First-principles data

Within HSE06, cubic NbCoCu4 (space group No. 216) (-3% (001) biaxial strain) is found to have an E_strain of 24.05 meV atom⁻¹ and a mean in-plane stress σ∥ (positive = tensile) of -10.95 GPa.
Within PBEsol, orthorhombic WAlO4 (space group No. 65) is found to have a formation energy from the elements of -2.55 eV atom⁻¹.
Within HSE06, rhombohedral KRhSe2 (space group No. 166) (uniaxially strained by +1% along [0001]) is found to have an average electron effective mass of 0.31 mₑ.
monoclinic ZrWSn2S8 (space group No. 12) was studied in r2SCAN, where its mean distance between the tungsten site and the 6 closest atoms equals 2.416 Å.
Within r2SCAN, trigonal Rh4NiAg5 (space group No. 156) is found to have a formation energy from the elements of 0.17 eV atom⁻¹.
Within SG4, perovskite MgGeO3 is found to have a volume per atom of 9.2 Å3/atom. Experimentally, MgGeO3 (C2/c) has a volume of 10.88 Å³/atom (293 K, diffraction).
trigonal PbZn5S6 (space group No. 156) was studied in HSE06, where its calculated Eg (direct) equals 1.811 eV.
Within r2SCAN, rhombohedral MgGa2HfO6 (space group No. 146) (uniaxially strained by +3% along [0001]) is found to have a calculated Eg (direct) of 4.135 eV.